Crystal  Space group  Theory  Remark  Result  observed
ThOBr  R3̄m, #166  r2SCAN+rVV10  -  O quadrupolar coupling magnitude 0.541 MHz; max. NQR freq. (O) 0.162 MHz; principal component of the electric field gradient at the bromine site 1.64 ×10²¹ V/m²; asymmetry parameter η of the Br EFG tensor 0.00; Br quadrupolar coupling magnitude 12.2 MHz; max. NQR freq. (Br) 6.11 MHz  -
Ba2InAsS5  Cmc21  r2SCAN+rVV10  -  calculated direct gap Eg^dir 2.04 eV  -
Ti2NbIr  P42/mmc  r2SCAN  -  titanium 3d density of states at the Fermi energy per eV per titanium atom 0.79; niobium 4d density of states at the Fermi energy per eV per niobium atom 0.57; iridium 5d density of states at the Fermi energy per eV per iridium atom 0.30  -
Gd₂Ni₁₂As₇  P6̄, #174  r2SCAN  -  bulk elastic modulus 158 GPa  -
Ag₂HgGeTe₂Se₂  C2, #5  r2SCAN+rVV10  -  bulk elastic modulus 33 GPa  -
bismuth oxide  Pbcn, #60  r2SCAN  -  bulk modulus under hydrostatic loading 23.8 GPa  Bi2O3 (alpha, monoclinic, P21/c): bulk modulus = 85.4 GPa (powder, 300 K, high-pressure synchrotron XRD)
RbKTcCl₆  P3̄1c, #163  r2SCAN+rVV10  -  nearest-neighbour Tc–Cl distance 2.36 Å; nearest-neighbour K–Cl distance 3.12 Å; nearest-neighbour Rb–Cl distance 3.23 Å  -
Cs₂Li₂PuS₄  C2/m, #12  r2SCAN+rVV10  -  spin splitting between the valence band edges 0.34 eV; E_CBM(opposite spin) − E_CBM 1.27 eV  -
U₂RhC₂  I4/mmm, #139  r2SCAN  -  mean Bader basin volume V_Bader of U 17.4 Å3; mean Bader basin volume V_Bader of Rh 18.7 Å3; mean Bader basin volume V_Bader of C 11.3 Å3  -
LaPdGeP  P4/nmm, #129  r2SCAN  -  reflectance (λ = 450 nm) 46 %; reflectance (λ = 550 nm) 38 %; reflectance (λ = 633 nm) 33 %; reflectance (λ = 650 nm) 32 %  -
Mg₃Ni₂PtIn₃  P6̄2m, #189  r2SCAN  -  principal component of the electric field gradient at the magnesium site -1.40 ×10²¹ V/m²; asymmetry parameter η of the Mg EFG tensor 0.31; Mg quadrupolar coupling magnitude 6.72 MHz; max. NQR freq. (Mg) 1.98 MHz; principal component of the electric field gradient at the nickel site 1.61 ×10²¹ V/m²; asymmetry parameter η of the Ni EFG tensor 0.00  -
Li₂MgHgF₈  Cmmm, #65  HSE06  -  calculated electronic band gap 1.45 eV  -
Sc₈CP₃S₃  R3̄m, #166  r2SCAN  -  reflectance (λ = 450 nm) 33 %; reflectance (λ = 550 nm) 27 %; reflectance (λ = 633 nm) 20 %; reflectance (λ = 650 nm) 19 %  -
BaGa2SnS6  C2/c  r2SCAN+rVV10  -  formation enthalpy -1.06 eV atom⁻¹  -
cobalt sulfarsenide  P2₁3, #198  HSE06  -  calculated direct gap Eg^dir 2.09 eV; calculated band gap including spin-orbit coupling 1.73 eV  CoAsS (cobaltite, Pca21): band gap = 0.5 eV
NaCuUSe₄  P2₁/m, #11  r2SCAN  -  nearest-neighbour Cu–Se distance 2.34 Å; nearest-neighbour U–Se distance 2.74 Å; nearest-neighbour Na–Se distance 2.98 Å  -
C₁₀H₁₄Cd₂Cl₄CuN₄O₈  P1̄, #2  r2SCAN+rVV10  -  O 2p orbital occupancy per atom 4.9; mean energy of the filled oxygen 2p states measured from the valence band edge -4.29 eV; N 2p orbital occupancy per atom 3.2; mean energy of the filled nitrogen 2p states measured from the valence band edge -5.18 eV; H 1s orbital occupancy per atom 0.5; mean energy of the filled hydrogen 1s states measured from the valence band edge -6.99 eV  -
Ti₆Sn₂Si  P6̄2m, #189  r2SCAN  metallic, and in good metals electrons carry most of the heat  electronic thermal conductivity from the Wiedemann–Franz law at 300 K 18 W/(m·K); bulk/shear modulus ratio 1.93; longitudinal wave velocity 6.00 km s⁻¹; transverse acoustic velocity 3.32 km s⁻¹; Debye-averaged speed of sound 3.70 km s⁻¹; Debye temperature 421 K; minimum lattice thermal conductivity κ_min 1.0 W/(m·K)  -
BaPt2Sn  Pmmn  r2SCAN  -  hyperbolic window width 0.59 eV; mean ε2 over 800–2500 nm (interband only, no Drude term) 31  -
C6H16N2O6  P21  r2SCAN+rVV10  -  nearest-neighbour H–O distance 0.97 Å; nearest-neighbour H–N distance 1.04 Å; nearest-neighbour C–H distance 1.09 Å; nearest-neighbour C–O distance 1.25 Å  -
Ag₂CO₂Br₂  C2/m, #12  r2SCAN+rVV10  -  formation enthalpy -0.77 eV atom⁻¹  -
Ag2RhBr6  P-31m  r2SCAN+rVV10  -  μ_Ag 0.13 μB; μ_Rh 0.08 μB; μ_Br 0.07 μB  -
K₄UO₂(CO₃)₃  C2/c, #15  r2SCAN shifted to the HSE06 gap  -  refractive index at 589 nm in a direction 47° from the a axis 1.59; refractive index nb at 589 nm 1.68; n at 589 nm along the indicatrix axis 42° from the crystallographic c axis 1.70  -
dhcp praseodymium  P6₃/mmc, #194  r2SCAN  -  Im ε_inter at ħω = 3 eV 10; Im ε_inter at ħω = 5 eV 2.5  -
C₃₂H₂₀Br₄N₆NiS₄  P1̄, #2  r2SCAN+rVV10  -  mean Bader basin volume V_Bader of Ni 13.8 Å3; mean Bader basin volume V_Bader of C 10.2 Å3; mean Bader basin volume V_Bader of N 18.3 Å3; mean Bader basin volume V_Bader of H 5.9 Å3; mean Bader basin volume V_Bader of S 25.9 Å3; mean Bader basin volume V_Bader of Br 35.2 Å3  -
La5Sn  Cmmm  r2SCAN  -  La 5d orbital occupancy per atom 2.3; lanthanum 5d band centre (filled states only, Fermi level at zero) -1.03 eV; La 4f orbital occupancy per atom 0.1; lanthanum 4f band centre (filled states only, Fermi level at zero) -0.71 eV; Sn 5s orbital occupancy per atom 1.4; tin 5s band centre (filled states only, Fermi level at zero) -7.07 eV  -
lithium aluminum nitride  Ia3̄, #206  r2SCAN  -  principal component of the electric field gradient at the lithium site 0.089 ×10²¹ V/m²; asymmetry parameter η of the Li EFG tensor 0.11; Li quadrupolar coupling magnitude 0.086 MHz; max. NQR freq. (Li) 0.043 MHz; principal component of the electric field gradient at the aluminum site -0.28 ×10²¹ V/m²; asymmetry parameter η of the Al EFG tensor 0.00  -
Ca₂Au₄InAl₃  P4̄m2, #115  r2SCAN  -  hyperbolic window width 0.00 eV; mean ε2 over 800–2500 nm (interband only, no Drude term) 48  -
C12H12Br2CuN2  C2/c  HSE06  -  calculated direct gap Eg^dir 3.03 eV  -
NaUO₃Cl  P2₁/m, #11  r2SCAN+rVV10  -  mean Bader basin volume V_Bader of Na 9.0 Å3; mean Bader basin volume V_Bader of U 15.0 Å3; mean Bader basin volume V_Bader of O 15.6 Å3; mean Bader basin volume V_Bader of Cl 34.4 Å3  -
potassium tetrafluoroindate  Pnma, #62  r2SCAN  -  mean Bader basin volume V_Bader of K 19.8 Å3; mean Bader basin volume V_Bader of In 11.2 Å3; mean Bader basin volume V_Bader of F 16.5 Å3  -
Sr₂BiPuO₆  C2/m, #12  r2SCAN+U  -  formation enthalpy -2.72 eV atom⁻¹  -